Computed values

With HISS, we obtain for the (110) surface of Ge3Si [I-42d] (15.9 Å film, hydrogen-capped) a calculated band gap of 1.71 eV.

Calculations on Hg_Zn (site 1 of 3) in MgLa2Pt3Zn4 [C222, orthorhombic] (1 in 12) with PBEsol yield a substitution energy of 0.42 eV.

Calculations on P substituting for Se (site 3 of 4) in TiMo3Se8 [Pmm2] (1 in 16) with HSE12 yield a density of states within about 0.4 eV of the Fermi level of 0.208 states/eV per atom.

Calculations on a CsCl-type ScZn(110) slab (7.0 Å film) with r2SCAN+D3(BJ)-ATM yield a surface energy of 1.62 J/m².

With LDA, we obtain for Pd3NiSe8 [C2/m, monoclinic] (remark: doubtful: it includes the strain energy of another functional's geometry) a formation energy of -0.33 eV per atom.

With HSE06, we obtain for the (11-20) surface of BaAgBi [P-6m2] (4.9 Å film) a calculated band gap of 0.66 eV.

Calculations on a MgNi2H3(110) slab [Cmce, orthorhombic] (8.0 Å film) with r2SCAN+rVV10 yield a work function of 4.02 eV.

With HISS, we obtain for a CaMg2P2O8(10-11) slab [P-3, trigonal] (3.8 Å film) a calculated smallest direct gap of 7.136 eV.

With r2SCAN, we obtain for neutral Ru_Ni (next to 11 Ni and 1 Ru) in RuNi8 [I4/mmm, tetragonal] (27-atom cell) a density of states within about 0.4 eV of the Fermi level of 0.986 states/eV per atom, a spin polarisation near the Fermi level of -46.48 % and a largest spin moment on one atom of 1.579 μB.

With PET-MAD-S 1.6 (machine-learned potential), we obtain for La2Ag3CuAl4 [P-4m2, tetragonal] an elastic constant C44 of 34.01 GPa and a Poisson's ratio (Hill average) of 0.323.

With PBEsol, we obtain for the (100) surface of Co2Ni3Al2 [C2/m] (11.2 Å film) a work function of 4.34 eV.

Calculations on a CeSi(010) slab [Pnma, orthorhombic] (3.8 Å film) with r2SCAN+SOC yield a net magnetic moment of 0.50 μB per atom.

Calculations on Hf3Pt2NiAl3 [P-62m, hexagonal] with PBEsol yield a density of states within about 0.2 eV of the Fermi level of 0.286 states/eV per atom, a shear modulus (Hill average) of 82.85 GPa, a Young's modulus (Hill average) of 213.7 GPa, an elastic constant C11 of 275.8 GPa, an elastic constant C12 of 102.0 GPa and an elastic constant C13 of 137.8 GPa.

With MS-PBEl, we obtain for PtCu3Zn4 [Pmma] a density of states within about 0.4 eV of the Fermi level of 0.291 states/eV per atom.

With PBEsol, we obtain for Ba3Fe2SnO9 [P-3m1] a bulk modulus of 154 GPa.

With r2SCAN, we obtain for a Rb2GeBr2I2(001) slab [I4/mmm, tetragonal] (9.1 Å film) an ionization potential of 4.82 eV.

With WC, we obtain for neutral V_Co in FeCoP4 [P2/m, monoclinic] (24-atom cell) a density of states within about 0.4 eV of the Fermi level of 0.379 states/eV per atom, a spin polarisation near the Fermi level of 6.78 %, a net spin moment of the cell of 0.602 μB and a largest spin moment on one atom of 0.156 μB.

Calculations on Co_Al (site 1 of 2) in Sc9Al3O2 [P-3m1, trigonal] (11.1% Co) with HSE06 yield a net spin moment of the cell of 9.701 μB and a largest spin moment on one atom of 2.080 μB.

Calculations on the (11-20) surface of MgCdSTe [R3m] (8.6 Å film) with HISS+SOC yield an ionization potential of 6.12 eV.

Calculations on a Ti5Ru4Ga(110) slab [P4/mmm, tetragonal] (8.7 Å film) with PBEsol yield a work function of 4.63 eV.

With r2SCAN+D3(BJ), we obtain for neutral V_H in RbInBiH [R3m, rhombohedral] (32-atom cell) a net spin moment of the cell of 0.939 μB and a largest spin moment on one atom of 0.156 μB.

With vdW-DF-cx, we obtain for Co_Ni (12-fold site) in Ni5InP [P4/mmm, tetragonal] (1 in 20) a density of states within about 0.4 eV of the Fermi level of 0.610 states/eV per atom.

With HSE06, we obtain for Ga_Ge (site 1 of 2) in ordered Hf0.5Ti0.5GeO4 [P2, monoclinic] (1 in 8) (remark: doubtful: the k-mesh, or the interpolation on it, may be too coarse) a calculated widest gap near the Fermi level of 4.243 eV.

Calculations on a Sr3SiO(001) slab [Pnma, orthorhombic] (14.1 Å film) with BLYP (remark: doubtful: it includes the strain energy of another functional's geometry) yield a surface energy of 0.40 J/m².

Calculations on La_Ca in CaCo5 [P6/mmm, hexagonal] (1 in 6) with r2SCAN yield a lattice constant a of 5.052 Å, a lattice constant c of 3.851 Å, a mean distance from the doped site to its 18 nearest neighbours of 3.128 Å and a change in volume per atom of 0.864 %.

Calculations on a CaRu2O6(11-20) slab [P-31m, trigonal] (10.4 Å film) with r2SCAN yield an ionization potential of 5.35 eV.

With r2SCAN, we obtain for a neutral As-on-In antisite (next to 4 P) in In4GaP4As [I-4m2] (30-atom cell, from the pure elements) a formation energy of 2.37 eV.

Calculations on an Y4ZnAl(101) slab [P4/mmm, tetragonal] (10.1 Å film) with LDA yield a density of states within about 0.2 eV of the Fermi level of 1.346 states/eV per atom.

Calculations on wurtzite-derived Zn2PN3 with GW (G0W0@HSE06) yield a calculated widest gap near the Fermi level of 4.653 eV and a calculated gap between filled and empty levels of 4.653 eV. In experiments on Zn2PN3 (Cmc21), the band gap is 3.8 eV (powder, 295 K, diffuse reflectance).

With HSE06, we obtain for a neutral Te vacancy (site 1 of 4) in Cd3ZnTe4 [Pmc21] (32-atom cell) a calculated widest gap near the Fermi level of 1.391 eV and a calculated gap between filled and empty levels of 1.391 eV.

With vdW-DF3-opt2, we obtain for Cd_Pd (site 1 of 3) in Pd2Au3Cu [C2/m, monoclinic] (1 in 12) a density of states within about 0.4 eV of the Fermi level of 0.398 states/eV per atom.

With PET-OMat-S (machine-learned potential), we obtain for Y4InSe3 [I4/mmm] a bulk modulus of 65 GPa.